First-principles data

Calculations on orthorhombic strontium platinum oxide (SrPtO$_3$) in Imma, No. 74 (-2% equibiaxial strain in (100)) with HISS yield an atomic volume of 11.8 Å³/atom.

Calculations on rhombohedral scandium yttrium aluminum nitride (Sc$_2$YAl$_2$N$_5$) in R3m, No. 160 with DFT (r2SCAN) yield an atomic volume of 10.8 Å³/atom.

With DFT (PBEsol), we obtain for MgRhZn in Imma a N(E) within ~0.2 eV of E$_F$ of 0.413 states/eV per atom, a G$_H$ of 58.05 GPa, an E$_{VRH}$ of 150.4 GPa, a directionally averaged bare plasma frequency of 5.240 eV, a direction-averaged ρλ of 12.02 10⁻¹⁶ Ω m² and an isotropic Poisson ratio (VRH) of 0.295.

With PET-OMAD-S (machine-learned potential), we obtain for trigonal scandium gallium aluminum nitride (ScGa$_4$AlN$_6$) in P3m1, No. 156 (remark: without LO-TO splitting) a highest-frequency Γ mode without LO–TO splitting of 770 cm⁻¹.

With SCAN+rVV10, we obtain for trigonal AlBaP$_2$O$_8$ in P$\bar{3}$m1, No. 164 a N(E) within ~0.4 eV of E$_F$ of 0.488 states/eV per atom.

Calculations on TiPdCu in I4mm (on the lattice of HfPdCu) with WC yield a calculated band gap of 0.00 eV.

With LDA+U, we obtain for tetragonal intermetallic SrRhGa in P4/nmm, No. 129 a N(E) within ~0.2 eV of E$_F$ of 0.310 states/eV per atom.

Calculations on α-titanium (sheared by +1.5% between the [11$\bar{2}$0] and [1$\bar{1}$00] axes) with GFN1-xTB (tight binding) yield a lowest optical phonon frequency at Γ (imaginary shown as negative) of 151.7 cm⁻¹.

With hybrid DFT (HSE06), we obtain for LaPdMnGe2 in I-4m2 (at 10 GPa) (remark: doubtful) an atomic volume of 18.1 Å³/atom.

With DFT (PBEsol), we obtain for rhombohedral calcium gold antimonide (CaAu$_4$Sb$_2$) in R$\bar{3}$m, No. 166 a heat of formation of -0.29 eV per atom.

Calculations on Sr3BPO3 in P63/mmc with DFT (r2SCAN) yield an atomic volume of 19.1 Å³/atom. Measurements on it find a volume of 19.02 Å³/atom (diffraction).

Calculations on rhombohedral intermetallic CaCuZn$_2$ in R3m, No. 160 with DFT (r2SCAN) yield a heat of formation of -0.22 eV per atom.

With DFT (PBEsol), we obtain for orthorhombic intermetallic NbCuNi$_6$ in Cmmm, No. 65 a compression modulus of 221 GPa.

With PBEsol+DMFT, we obtain for cubic scandium nickel antimonide (ScNi$_4$Sb) in F$\bar{4}$3m, No. 216 a maximum long-time d-shell magnetic moment in the paramagnetic phase of 0.137 Bohr magnetons, a maximum instantaneous local moment of a d shell of 1.008 Bohr magnetons and a mass enhancement m*/m of 1.615.

With DD-r²SCANH, we obtain for orthorhombic cesium rubidium gold oxide (CsRbAu$_2$O$_4$) in Amm2, No. 38 (pressurized to 2 GPa) a calculated min. direct gap of 5.194 eV.

With DFT (PBEsol), we obtain for tetragonal intermetallic Mg$_2$LaCu$_2$ in I4/mmm, No. 139 (in the unit cell of Mg$_2$LaPt$_2$) an ab-plane electron-phonon resistivity at 300 K of 14.85 micro-ohm cm, a c-axis ρ$_e$-ph at 300 K of 16.24 micro-ohm cm, an electron-phonon mass enhancement parameter λ of 0.378 and a conduction-electron mean free path at 300 K of 7.417 nm.

Calculations on tetragonal intermetallic Mo$_2$RuNi in I4/mmm, No. 139 with revTPSS yield a calculated band gap of 0.00 eV.

Calculations on cinnabar (mercury sulfide) in P3$_2$21, No. 154 (-1.5% equibiaxial strain in (10$\bar{1}$0)) with HSE06+D3(BJ) yield a calculated min. direct gap of 2.257 eV. In experiments on unstrained HgS (red, P3121), the band gap is 2.07 eV.

Calculations on tetragonal SrCsH$_2$F in P4/mmm, No. 123 with BEEF-vdW yield a lowest optical phonon frequency at Γ (imaginary shown as negative) of 56.56 cm⁻¹.

Calculations on tetragonal intermetallic Nb$_2$PtNi in I4/mmm, No. 139 with PBEsol+DMFT yield a maximum long-time d-shell magnetic moment in the paramagnetic phase of 0.115 Bohr magnetons, a maximum instantaneous local moment of a d shell of 1.732 Bohr magnetons and a mass enhancement m*/m of 1.193.

Calculations on SnHgCs2Te4 in I-42m, no. 121 with DFT (PBEsol) yield a compression modulus of 16 GPa.

Calculations on tetragonal intermetallic Ti$_3$Ir$_2$Pd in P4/mmm, No. 123 with DFT (PBEsol) yield a heat of formation of -0.76 eV per atom.

Calculations on hexagonal Ti$_2$CAs in P6$_3$/mmc, No. 194 with MS-PBEl yield a heat of formation of -0.95 eV per atom.

With hybrid DFT (HSE06), we obtain for tetragonal strontium scandium tantalum oxide (Sr$_2$ScTaO$_6$) in P4/mmm, No. 123 a calculated band gap of 4.52 eV.